Task: estimate the r2SCAN+rVV10 result for the BaLaCuS3(012) surface in Pnma.
Answer: surface energy σ 0.77 J/m²

Task: estimate the r2SCAN meta-GGA result for a neutral N vacancy in LiN2 in P63/mmc (N-rich).
Answer: formation enthalpy 3.12 eV

Q: What does HSE06 hybrid DFT give for Cu16Cd7MnSi8S32 in Cm?
A: The crystallographic density D_x is 4.16 g/cm3 and the energy relative to competing phases is -2 meV atom⁻¹.

Q: What does r2SCAN meta-GGA give for TaW8 in I4/mmm?
A: The bulk modulus K is 306 GPa.

Task: estimate the a search for surface states (r2SCAN) result for lanthanum yttriate in Ibca.
Answer: calculated energy depth to which empty surface states extend into the bandgap 0.50 eV, calculated in-gap extent of occupied surface states above the bulk VBM 0.42 eV and calculated total extent of surface states into the band gap 0.92 eV

Q: What does r2SCAN meta-GGA give for KZr2(AsO4)3 in R-3c?
A: The calculated bandgap energy is 5.03 eV.

Task: estimate the r2SCAN+rVV10 result for Ga4GeSb2Se in I-4.
Answer: crystallographic density D_x 5.40 g/cm3, energy relative to competing phases 16 meV atom⁻¹ and energy of cohesion 3.31 eV per atom

Task: estimate the band alignment in G0W0 (on r2SCAN's bands) result for the AlSiCN(11-20) surface in P3m1.
Answer: ionization energy (G0W0) 6.80 eV and depth of the G0W0 conduction band minimum below the vacuum level at the most stable surface 1.88 eV

Q: What does r2SCAN meta-GGA give for the Hg2SeS(210) surface in P-4m2?
A: The surface energy σ is 0.19 J/m².

Task: estimate the r2SCAN meta-GGA result for YRhGe in Pnma.
Answer: crystallographic density D_x 7.83 g/cm3, energy relative to competing phases -31 meV atom⁻¹, energy of cohesion 5.53 eV per atom and density of states at the Fermi level 0.40 per eV per atom

Task: estimate the r2SCAN meta-GGA result for UMnZn2 in P2_1/m.
Answer: magnetic moment 0.07 Bohr magnetons per atom

Task: estimate the r2SCANh result for AgIr(SO4)2 in C2/m.
Answer: magnetic moment 0.00 Bohr magnetons per atom

Task: estimate the HSE06 hybrid DFT result for magnesium dibromide in P-3m1.
Answer: calculated minimum vertical gap between the valence and conduction bands 5.58 eV
In the lab, it shows a band gap of 8.2 eV.

Task: estimate the r2SCAN meta-GGA result for Heusler Co2MnSi in Fm-3m.
Answer: volume per atom 10.9 A^3/atom
Measurements on it find a volume of 11.09 Å³/atom (diffraction).

Q: What does r2SCAN meta-GGA give for the AuCu3-type ScPd3(221) surface?
A: The surface energy σ is 1.79 J/m².

Task: estimate the HSE06 hybrid DFT result for Na3ScBr6 in P-31c.
Answer: calculated minimum vertical gap between the valence and conduction bands 4.80 eV